DFT results

| formula | space group | system | measured | theory | result |
|---|---|---|---|---|---|
| RbHgF3 | Pnma | - | - | r2SCAN+rVV10 | net magnetization 0.00 μB/atom |
| ordered Mg0.5Zn0.5Ru4 | P2/m | (0 0 1) face, slab: large | - | r²SCAN | r2SCAN-calculated carbon adsorption energy ΔE_C 4.32 eV |
| magnesium metagermanate | C2/m | - | - | r²SCAN | shear modulus 77 GPa; Young's modulus (Y) 195 GPa |
| Sr2Al4PoTe7 | C2 | carriers: holes | - | HSE06 with spin-orbit coupling where it matters, at 300 K | HSE06 density-of-states hole mass mdh 0.67 m_e |
| Ca2LaGa3HfSi2O14 | C2 | - | - | HSE | calculated bandgap 5.86 eV |
| Sc6Hf15C19 | P-3 | - | - | r²SCAN | cell volume per atom 13.3 Å³/atom |
| CsSbSe2 | P-1 | - | - | an optimally tuned hybrid (PBE-based) | tuned percentage of short-range HF exchange 31.3 %; quadratic spread of the Wannier function used to tune the functional 2.92 Å² |
| Sc8InS4 | I4/m | - | - | r²SCAN | compression modulus 81 GPa |
| copper iron disulfide | I-42d | - | formation enthalpy = -181 kJ/mol (tetragonal) | r²SCAN | formation enthalpy -0.55 eV atom⁻¹ |
| ordered BeSn0.5Ge0.5P2 | I-4 | - | - | r²SCAN | particle elongation (Gibbs–Wulff construction) 1.05; equilibrium morphology flatness 1; proportion of the equilibrium particle surface occupied by the dominant facet type 34 %; mean surface energy of the equilibrium morphology 1.08 J/m²; formation energy of a 5 nm nanoparticle -0.148 eV atom⁻¹; Wulff shape sphericity Ψ 0.96 |
| BaYAgSe3 | Cmcm | - | - | DD-r2SCANH with spin-orbit coupling | calculated bandgap 2.40 eV |
| ordered Cs0.5Li0.5Ni6SbO9 | P1 | - | - | r2SCAN+U | theoretical density 5.79 g cm⁻³; ΔE vs. competing phases 27 meV per atom |
| Cs2La2S3 | R-3m | - | - | rev-vdW-DF2 | net magnetization 0.00 μB/atom |
| KNa2Zr5Ni4Cu2Sn6 | P3m1 | - | - | r2SCAN+rVV10 | theoretical density 5.79 g cm⁻³; ΔE vs. competing phases 59 meV per atom; cohesive energy 4.61 eV atom⁻¹; electronic density of states at the Fermi level N(EF) 0.15 per eV per atom |
| dimagnesium silicate | Fd-3m | - | Mg2SiO4 (forsterite, Pnma): band gap = 8.7 eV (300 K, normal-incidence specular reflectance) | an optimally tuned hybrid | calculated bandgap 8.80 eV |
| K2SbOF5 | Cm | - | - | r2SCAN+rVV10 | shear modulus 17 GPa; Young's modulus (Y) 45 GPa |
| trimolybdenum phosphide | I-42m | (1 1 0) face | - | RPBE | adsorption energy of atomic nitrogen at the GGA-RPBE level -0.27 eV |
| La3YSe6 | Ia-3 | - | - | r²SCAN | cell volume per atom 32.8 Å³/atom |
| LaAc2GaN3 | P2_1 | - | - | r²SCAN | formation enthalpy -1.24 eV atom⁻¹ |
| Ta3Ir4Al2Sb3 | P-42m | - | - | r2SCAN+rVV10 | compression modulus 189 GPa |
| PdSi9 | R-3m | - | - | GGA-PBEsol | theoretical density 3.06 g cm⁻³; ΔE vs. competing phases 56 meV per atom; electronic density of states at the Fermi level N(EF) 0.15 per eV per atom |
| lead(II) chromate | I4_1/amd | - | PbCrO4 (P21/c): bulk modulus = 57 GPa (powder, 295 K, X-ray diffraction in a diamond cell) | r²SCAN | compression modulus 66 GPa |
| Lu2CdSe4 | Imma | (1 2 1) face | - | r2SCAN+rVV10 | surface energy σ 0.67 J/m² |
| TlMgI3 | Pnma | - | - | r²SCAN | shear modulus 10 GPa; Young's modulus (Y) 24 GPa |
| manganese disilicide | C2/m | - | MnSi2 (tetragonal): density = 5.24 g/cm³ | r²SCAN | theoretical density 5.21 g cm⁻³; ΔE vs. competing phases 9 meV per atom; cohesive energy 4.42 eV atom⁻¹ |
| ordered ZnGa2Se2.4S1.6 | I-4 | - | - | r2SCAN+rVV10 | net magnetization 0.00 μB/atom |
| BaMgTaN3 | Cmcm | - | - | r²SCAN | net magnetization 0.00 μB/atom |
| monoclinic indium(II) selenide | - | - | InSe (γ (InSe-I)): band gap = 1.27 eV (298 K) | HSE06 with spin-orbit coupling | calculated bandgap 1.56 eV |
| HgGeTe | P3m1 | (0001) face | - | r2SCAN+rVV10 | surface energy σ 0.35 J/m² |
| YAu3 | Cmcm | (1 3 0) face | - | the study of adsorption in HSE06 (starting from r2SCAN's structures) | hybrid-DFT (HSE06) adsorption energy for *O -1.24 eV |
| β-tellurium(VI) oxide | - | (0001) face | - | r²SCAN | surface energy σ 1.58 J/m² |
| Sb3AsS6 | Pmc2_1 | - | - | r2SCAN+rVV10 | net magnetization 0.00 μB/atom |